Simulation summary

- Al<sub>4</sub>P<sub>2</sub>S<sub>3</sub> (11-20) (P-6m2), thickness t = 11.3 Å: vdW-DF-cx (remark: doubtful: it includes the strain energy of another functional's geometry) surface energy 0.95 J/m2
- SnGeO<sub>4</sub> (100) (P-42<sub>1</sub>m), thickness t = 9.2 Å: PBE ionization potential 7.95 eV
- Sc4HfZrO10 (Amm2): r2SCAN volume 13.5 Å³/atom
- 2H-copper gallium oxide (11-20), thickness t = 7.4 Å: PBEsol mean distance to the nearest neighbour 1.857 Å, distance between the film's outermost nuclei 6.030 Å, shortest distance between two atoms 1.824 Å
- Mg<sub>2</sub>Cu<sub>3</sub>Ag (R-3m): LDA formation energy -0.12 eV/atom
- Ga2Al4SbPAs4 (C222): PBE (remark: doubtful) static dielectric constant 13.5
- nickel (111), thickness t = 6.0 Å: EAM (force field) surface energy 1.44 J/m2 [expt.: Ni (Fm-3m): mean surface energy = 1.82 J/m²]
- Bi3AlO6 (R3): PBEsol volume 14.0 Å³/atom
- Hf<sub>4</sub>C<sub>3</sub>N (R-3m), C-site Cl (site 2 of 2), 1/12 substitution: rSCAN density of states within about 0.4 eV of the Fermi level 0.220 states/eV per atom
- 4H-ZnS (P63mc), P substituting for S (site 1 of 2), 6.25% P: LDA theoretical widest gap near the Fermi level 1.625 eV, theoretical gap between filled and empty levels 0.000 eV [expt.: undoped ZnS (4H, P63mc): band gap = 3.85 eV]
- InAlP<sub>2</sub> (Cm): PBE+D3(BJ) (remark: doubtful: it includes the strain energy of another functional's geometry) formation energy -0.38 eV/atom
- SnSi<sub>3</sub> (P2/m), Si-site P (next to 2 Si and 2 Sn), doped with 16.7% phosphorus: MS2 theoretical widest gap near the Fermi level 0.217 eV, theoretical gap between filled and empty levels 0.000 eV
- GST-225 (010) (Cm), thickness t = 6.0 Å: optB88-vdW electron affinity 3.86 eV
- Zr<sub>2</sub>CN (11-20) (R-3m), thickness t = 6.5 Å: PBEsol surface energy 3.20 J/m2
- MgCd<sub>3</sub>S<sub>4</sub> (010) (P2<sub>1</sub>/m), thickness t = 3.8 Å: PBEsol mean distance to the nearest neighbour 2.447 Å, distance between the film's outermost nuclei 2.194 Å, shortest distance between two atoms 2.393 Å
- Pb5S4Se (C2/m): PBE (remark: doubtful) electron effective mass 0.14 m_e
- wurtzite magnesia (11-20) (P6<sub>3</sub>mc), thickness t = 16.5 Å: PBEsol surface energy 1.47 J/m2 [expt.: MgO (Fm-3m): mean surface energy = 1 J/m² (298 K)]
- ScInAlN3 (P3m1): HSEsol theoretical widest gap near the Fermi level 2.833 eV, theoretical gap between filled and empty levels 2.833 eV
- Zr<sub>2</sub>TiC<sub>3</sub> (001) (Immm), thickness t = 19.5 Å: PBEsol (remark: doubtful: it includes the strain energy of another functional's geometry) surface energy 3.42 J/m2
- Al (Fm-3m): PBE volume 16.5 Å³/atom [expt.: volume = 16.41 Å³/atom (diffraction)]
- monoclinic InGaO<sub>3</sub>: PBEsol theoretical band gap 1.60 eV [expt.: band gap = 3.3 eV (β-Ga2O3 type, approximate)]
- Al<sub>2</sub>NP (P3m1): PBE bulk modulus 111 GPa
- HfWO<sub>5</sub> (Pmc2<sub>1</sub>), O-site P (site 1 of 5), doped with 10% phosphorus: PBEsol (remark: doubtful) lattice constant c 11.94 Å, change in volume per atom -0.839 %
- corundum-type titanium sesquioxide (0001), thickness t = 4.6 Å: PBEsol mean distance to the nearest neighbour 1.870 Å, distance between the film's outermost nuclei 2.743 Å, shortest distance between two atoms 1.834 Å
- TaMoSe2S2 (Cm), sheet, 1 layer: LDA density of states within about 0.2 eV of the Fermi level 0.537 states/eV per atom
- monoclinic GaAlO<sub>3</sub> (110), thickness t = 5.8 Å: PBEsol electron affinity 4.07 eV
- HfCd (P4/nmm), (110) surface, 6.4 Å film: PBEsol mean distance to the nearest neighbour 2.991 Å, distance between the film's outermost nuclei 4.250 Å, shortest distance between two atoms 2.967 Å
- In<sub>4</sub>P<sub>2</sub>AsSb (R3m), neutral P monovacancy (site 2 of 2), 32-site supercell: HSE06 theoretical gap between filled and empty levels 0.000 eV
- Sb<sub>4</sub>Se<sub>3</sub>Te<sub>3</sub> (Pm), neutral Te antisite on the Se site (site 1 of 6), 40-atom simulation cell, with respect to the elemental phases: SevenNet-l3i5+D3(BJ) (machine-learned potential) formation energy 0.27 eV
- SiGe (11-20) (P3m1), H-capped slab of thickness 7.9 Å: HSE03 electron affinity 3.24 eV
- AlBr3 (C2/m), sheet, 3 layers: r2SCAN+rVV10 ionization potential 7.26 eV
- Mg<sub>3</sub>CdF<sub>8</sub> (Cmcm): PBEsol+D3 theoretical widest gap near the Fermi level 5.083 eV, theoretical gap between filled and empty levels 5.083 eV